Calculated properties

According to HSE12, an ultrathin sheet of CdHgTe2 [#14] (1 monolayer) has a calculated minimum direct band gap of 2.439 eV.
According to HSE06, a slab cut parallel to the (001) plane of BaRhIn2 (~8 Å thick, outermost In replaced by Ga) has a calculated band gap E_g of 0.00 eV.
According to PBEsol+SOC, Ba2TiRuO6 [Fm-3m] has a calculated band gap E_g of 0.00 eV.
According to HSE06, a neutral Cr-on-S antisite (next to 3 Cr and 1 Zn) in Cr4AgZnS8 [I-4m2] (28-atom cell) has a DOS near E_F (about ±0.4 eV) of 0.047 states/eV per atom, a spin polarization near the Fermi level of 98.46 %, a net spin magnetic moment per cell of 30 Bohr magnetons and a largest on-site spin moment of 3.725 Bohr magnetons.
According to PBEsol, the (10-10) face of CrRh2 [#189] (t_film = 18.4 Å) has a magnetic moment of 0.15 μB/atom.
At the SCAN+rVV10 level, BeHg2ZnSeTe3 [#6] shows a m_e* of 0.07 m0.
At the HSE06 level, the (10-10) surface of FrMnBr3 [P63/mmc] (19.8 Å film) (remark: not the ground state) shows an ionisation energy of 5.87 eV.
At the PET-OMat-S (machine-learned potential) level, LaPdSi [P63/mmc] shows a heat of formation of -0.92 eV per atom.
At the HISS level, the (001) face of Ag4TeO5 [#87] (t_film = 7.8 Å) shows a calculated band gap E_g of 2.05 eV.
At the PBEsol level, MnCr2S4 [#2] shows a lattice constant a of 3.352 Å, a unit-cell parameter b of 5.871 Å and a cell parameter along the c axis of 6.458 Å.
At the r2SCAN+SOC level, neutral antisite phosphorus on the germanium sublattice (P_Ge) in Zr2Cu2GeSiP2 [#115] (supercell of 32 atoms) shows a DOS near E_F (about ±0.4 eV) of 0.201 states/eV per atom.
According to PBEsol, Ge substituting for Au in B11 TiAu [P4/nmm] (1 in 16) has a DOS near E_F (about ±0.4 eV) of 0.600 states/eV per atom.
According to Stillinger-Weber (force field), HgZn3Se4 [#156] has a shear modulus (VRH average) of 25.21 GPa, a Hill-averaged Young's modulus of 66.55 GPa, an elastic constant C11 of 104.3 GPa, an elastic constant C12 of 47.43 GPa, an elastic constant C13 of 40.06 GPa and an elastic constant C33 of 92.72 GPa.
According to PBEsol, Mg5Ni [#123] has a heat of formation of -0.03 eV per atom.
According to HSE06, the (010) surface of Ni3AgSn3 [Cm] (8.2 Å film) (remark: doubtful: it includes the strain energy of another functional's geometry) has a surface energy per unit area of 1.05 J/m².
According to PET-MAD-S 1.6 (machine-learned potential), SrLaSi3 [#63] has a bulk elastic modulus of 57 GPa.
According to HSE06, Sr8Pt4Cu12PbAs15 [I-4m2] has a DOS near E_F (about ±0.4 eV) of 0.308 states/eV per atom.
At the PBEsol level, Ga substituting for In (site 2 of 2) in CoIn [P6/mmm] (1 in 18) shows a DOS near E_F (about ±0.4 eV) of 1.088 states/eV per atom, a spin polarization near the Fermi level of -59.08 %, a net spin magnetic moment per cell of 15.28 Bohr magnetons and a largest on-site spin moment of 0.934 Bohr magnetons.
According to optPBE-vdW, Ti2SnO6 [P-31m] has a m_e* of 0.82 m0.
According to r²SCAN, the (111) face of Fe3Sn [#221] (t_film = 6.5 Å) has a surface energy per unit area of 1.36 J/m².
At the HSE06 level, the (110) face of L21 ScPd2Al (t_film = 8.9 Å) (remark: doubtful: it includes the strain energy of another functional's geometry) shows a surface energy per unit area of 1.32 J/m².
At the r²SCAN level, a lanthanum atom occupying a strontium lattice site (La_Sr) in Na2SrO2 [#164] (site fraction 1/6) shows a substitution energy E_sub of 0.31 eV.
At the r2SCAN+SOC level, the (100) surface of SrRhSn [P4/nmm] (13.4 Å film) shows an electron work function of 3.11 eV.
At the SevenNet-l3i5 (machine-learned potential) level, the (010) surface of MgSiPAs [Cc] (16.5 Å film) shows a surface energy per unit area of 0.65 J/m².
At the rev-vdW-DF2 level, AuCu [#141] shows a DOS near E_F (about ±0.2 eV) of 0.291 states/eV per atom and a Fermi velocity averaged over the Fermi surface of 11.14 10⁵ m/s.
At the LAK level, the (100) surface of BeHg3Te4 [I-42m] (15.7 Å film) (remark: doubtful: it includes the strain energy of another functional's geometry) shows a surface energy per unit area of 0.34 J/m².
According to HSE06, a tin atom occupying a niobium lattice site (Sn_Nb) in NbAu2 [#191] (site fraction 1/9) (remark: doubtful) has a substitution energy E_sub of 1.37 eV.
According to vdW-DF-cx, the (110) face of Sc2PtPd [#225] (t_film = 13.8 Å) has an electron work function of 3.73 eV.
According to HSE06, a neutral Pt vacancy (site 5 of 5) in NbMoPt14 [P4/mmm] (32-atom cell) has a DOS near E_F (about ±0.4 eV) of 0.588 states/eV per atom.
At the r²SCAN level, ZrSe2 [Fd-3m] shows a mean atomic volume of 26.7 Å3/atom.
At the PBEsol+DMFT level, the (110) face of TiFe2Si [#225] (t_film = 9.9 Å) shows a calculated band gap E_g of 0.00 eV. When TiFe2Si (full Heusler L2_1, Fm-3m) is measured, the band gap is 0.4 eV (film, 300 K, optical absorption).
According to PBEsol, a neutral molybdenum monovacancy (V_Mo) in TaW2Mo [#216] (supercell of 32 atoms) has a DOS near E_F (about ±0.4 eV) of 0.553 states/eV per atom.